Q: What does DFT (r2SCAN) give for rock-salt ZrN (Fm-3m)?
A: The B0 is 264 GPa.
Measurements on it find a bulk modulus of 216 GPa (single crystal, from measured single-crystal elastic constants).

Q: What does DFT (LDA) give for CuNi (Pmmn)?
A: The largest atomic spin magnetic moment is 0.166 μB.

Task: estimate the DFT-PBEsol result for PbSi4CGe4 (R3m).
Answer: heat of formation 0.40 eV/atom

Task: estimate the mBJ result for ScInSi2O7 (C2/c).
Answer: average electron effective mass 0.69 m0